Simulation summary

r2SCAN meta-GGA predicts that rhombohedral Na3Y3ZrS8 [R-3m, #166] has an average electron effective mass of 0.81 m₀.

r2SCAN+rVV10 gives monoclinic C17H15N2O2 [Cc, #9] a m_e*[010] of 13 m₀ and an electron effective mass along c of 22 m₀.

r2SCAN shifted to the HSE06 gap gives triclinic Sr5Al10Si14O48 [P1, #1] a photon energy at which the direct absorption coefficient reaches 1 μm⁻¹ of 7.16 eV, a theoretical blueshift of the absorption onset from the bandgap of 1.03 eV, a photon energy at which the direct absorption coefficient reaches 10 μm⁻¹ of 8.36 eV, a direct absorption coefficient at 589 nm of 0.00 per μm and an ideal solar conversion efficiency of a 0.5 micron thick PV cell without phonon-assisted absorption of 0.0 %.

r2SCAN meta-GGA gives rhombohedral GaMo4S8 a B_0 of 98 GPa.

r2SCAN meta-GGA gives Cu3Al [I4/mmm] an interband ε_2 at 0.5 eV of 29, an interband ε_2 at 0.75 eV of 9.6, an interband ε_2 at 1 eV of 13, an interband ε_2 at 1.25 eV of 7.3, an interband ε_2 at 1.5 eV of 4.3 and an interband ε_2 at 2 eV of 1.8.

r2SCAN meta-GGA gives orthorhombic ScHf5Co6 [Cmmm, #65] a formation energy per atom of -0.41 eV/atom.

r2SCAN meta-GGA gives orthorhombic BaPd3Al5 [Cmcm, #63] (remark: metallic, and in good metals electrons carry most of the heat) a B/G of 2.36, a compressional wave velocity of 5.06 km s⁻¹, a shear wave velocity of 2.63 km s⁻¹, a Debye-averaged speed of sound of 2.94 km s⁻¹, a Θ_D of 326 K and a κ_ph,min of 0.80 W/mK.

r2SCAN meta-GGA gives orthorhombic La2Ag5Zn5 [Pmmm, #47] a Re(ε) at 633 nm of -11 and an imaginary permittivity ε″ at 633 nm of 16.

r2SCAN+rVV10 gives C24H24CoN6O4 [P-1] a mean local plus induced spin moment per Co atom of 3 Bohr magnetons.

r2SCAN+rVV10 gives monoclinic C10H10AuN2O2S8 [P2_1/c, #14] a formation energy per atom of -0.09 eV/atom.

r2SCAN + SOC gives CsKCeS3 [C2/c] a r2SCAN E_g w/ SOC of 1.19 eV.

r2SCAN meta-GGA predicts that orthorhombic YPdAg2 [Cmcm, #63] has a CIE 1976 lightness of 78, an a* of 1, a color parameter b* of 8 and a C*_ab of 8.

r2SCAN+U gives tetragonal CoTiTaO6 [P4_2nm, #102] a formation energy per atom of -2.63 eV/atom.

r2SCAN + SOC gives C26H10N4S4 [P-1] a magnitude of the valence-band spin splitting of 0.00 meV, a VB spin-splitting coefficient α of 0.00 eV Å, a spin-orbit-induced spin splitting in the conduction band of 0.00 meV and a conduction-band spin-splitting coefficient α of 0.00 eV Å.

r2SCAN meta-GGA gives tetragonal Cs3RuOF5 [I4mm, #107] a n(F 2p) per atom summed over filled states of 5.7 and a normalized first moment of the occupied F 2p projected density of states about the VBM of -4.74 eV.

r2SCAN+rVV10 shifted to the HSE06 gap gives monoclinic BiMo2O7(O3) [P2_1/m, #11] a photon energy at which the direct absorption coefficient reaches 1 μm⁻¹ of 4.03 eV, a theoretical blueshift of the absorption onset from the bandgap of 0.82 eV, a photon energy at which the direct absorption coefficient reaches 10 μm⁻¹ of 4.07 eV, a direct absorption coefficient at 589 nm of 0.00 per μm and an ideal solar conversion efficiency of a 0.5 micron thick PV cell without phonon-assisted absorption of 0.3 %.

r2SCAN meta-GGA predicts that Sc14ZrTi [Amm2] has a B_0 of 60 GPa.

r2SCAN meta-GGA predicts that orthorhombic BaSr6Mg6 [Immm, #71] has a 400–700 nm absorption cross section per volume of a sphere in water in the small-particle limit of 48 μm²/μm³ and a 700–1350 nm absorption cross section per volume of a sphere in water in the small-particle limit of 5.7 μm²/μm³.

r2SCAN meta-GGA gives tetragonal Zr5Pd4Zn [P4/mmm, #123] an optical reflectivity R at 450 nm of 39 %, an optical reflectivity R at 550 nm of 56 %, an optical reflectivity R at 633 nm of 65 % and an optical reflectivity R at 650 nm of 66 %.

r2SCAN+rVV10 gives the 119Sn Mössbauer spectrum of RbTl2Sn2Cl7 [Imm2] a Sn isomer shift relative to CaSnO3 or SnO2 of 3.77 mm/s, a ΔE_Q(Sn) of 0.99 mm/s, a V_zz at the Sn nucleus of -11.7 ×10²¹ V/m² and a quadrupole asymmetry parameter for tin of 0.36.

r2SCAN meta-GGA gives LaRh3Sn2 [P6mm] a V_zz at the Sn nucleus of -17.9 ×10²¹ V/m² and a quadrupole asymmetry parameter for tin of 0.00.

r2SCAN meta-GGA gives orthorhombic Y2Pt8As [Amm2, #38] an average atomic basin volume of yttrium from Bader analysis of 15.1 Å³, an average atomic basin volume of platinum from Bader analysis of 19.6 Å³ and an average atomic basin volume of arsenic from Bader analysis of 16.0 Å³.

r2SCAN meta-GGA predicts that monoclinic TmCuW2O8 [P2/c, #13] has a closest W–O contact distance of 1.79 Å, a closest Cu–O contact distance of 2.05 Å and a closest Tm–O contact distance of 2.18 Å.

r2SCAN meta-GGA gives Li2BeH4 [P21/c] a m_e* (23° from [100]) of 0.46 m₀, a m_e*[010] of 0.79 m₀ and an effective electron mass at 16° to the [101] direction of 1.2 m₀.

r2SCAN+U predicts that monoclinic Sr4LaMn5O13 [P2/m, #10] has a magnetization of 0.48 T and a spin polarization of the density of states at the Fermi level of 100 %.

r2SCAN+U predicts that tetragonal PbMn(SO4)2 [P4_32_12, #96] has an electron eff. mass (ab plane) of 3.1 m₀ and an electron effective mass along c of 6.8 m₀.

r2SCAN meta-GGA gives orthorhombic V12Pt3Al [Pmmm, #47] (remark: metallic, and in good metals electrons carry most of the heat) a B/G of 1.77, a compressional wave velocity of 6.12 km s⁻¹, a shear wave velocity of 3.47 km s⁻¹, a Debye-averaged speed of sound of 3.86 km s⁻¹, a Θ_D of 481 K and a κ_ph,min of 1.3 W/mK.

r2SCAN meta-GGA gives Sc6Ni2Ge [Immm] a magnetic moment per atom of 0.00 μ_B/atom.

r2SCAN meta-GGA predicts that cubic perovskite potassium niobate has a formation energy per atom of -2.77 eV/atom. Experiment gives KNbO3 (orthorhombic perovskite, Amm2) a formation enthalpy of -1336 kJ/mol (powder, 298 K, oxide melt solution calorimetry with thermochemical cycle).

r2SCAN meta-GGA gives monoclinic La8NiCu2 [C2/m, #12] a n(La 5d) per atom summed over filled states of 2.4, a DOS-weighted average of E − E_F over occupied La 5d states of -1.32 eV, a n(La 4f) per atom summed over filled states of 0.1, a DOS-weighted average of E − E_F over occupied La 4f states of -1.06 eV, a n(Ni 3d) per atom summed over filled states of 8.8 and a DOS-weighted average of E − E_F over occupied Ni 3d states of -1.85 eV.

r2SCAN+rVV10 gives monoclinic KPaCl6 [C2/m, #12] a closest Pa–Cl contact distance of 2.54 Å and a closest K–Cl contact distance of 3.13 Å.

r2SCAN+U predicts that MnOF [Pm] has a closest Mn–O contact distance of 1.85 Å and a closest Mn–F contact distance of 2.01 Å.